{"compound": "Ta2Te2Se", "space_group": "C2/m", "method": "r2SCAN+rVV10", "volume [Å³/atom]": 25}
{"compound": "lanthanum tantalum nitride La3Ta2N6", "space_group": "I4/mmm, #139", "method": "DFT-r2SCAN", "volume [Å³/atom]": 15, "expt.": "volume 15.38 Å³/atom (293 K, diffraction)"}